Computed values

DFT-PBE predicts that yttrium gallium aluminum nitride (YGaAlN3) in Imm2, #44 (fixed ScGaAlN3 cell) (remark: without LO-TO splitting) has a top optical phonon of 683 cm⁻¹. PBE+U predicts that TlCr3TaO9 in P-6c2 has a volume of 16.9 Å³ per atom. PET-OMat-S (machine-learned potential) gives tungsten molybdenum silicide (WMoSi4) in P2, #3 (-3% biaxial strain parallel to (001)) an energy relative to the unstrained cell of 29.85 meV/atom and a mean in-plane stress, positive in tension of -12.69 GPa. SevenNet-0 (machine-learned potential) predicts that calcium ruthenium oxide (CaRuO3) in Cmcm, #63 has a shear modulus (Hill average) of 54.45 GPa, a Young's modulus (Hill average) of 145.0 GPa, a Poisson's ratio (Hill average) of 0.331, a longitudinal speed of sound in a polycrystal of 6.288 km/s, a transverse speed of sound in a polycrystal of 3.159 km/s and an elastic Debye temperature of 467.1 K. Experiment gives CaRuO3 (Cmcm) a Debye temperature of 607 K (polycrystal, calorimetric, low-temperature heat capacity).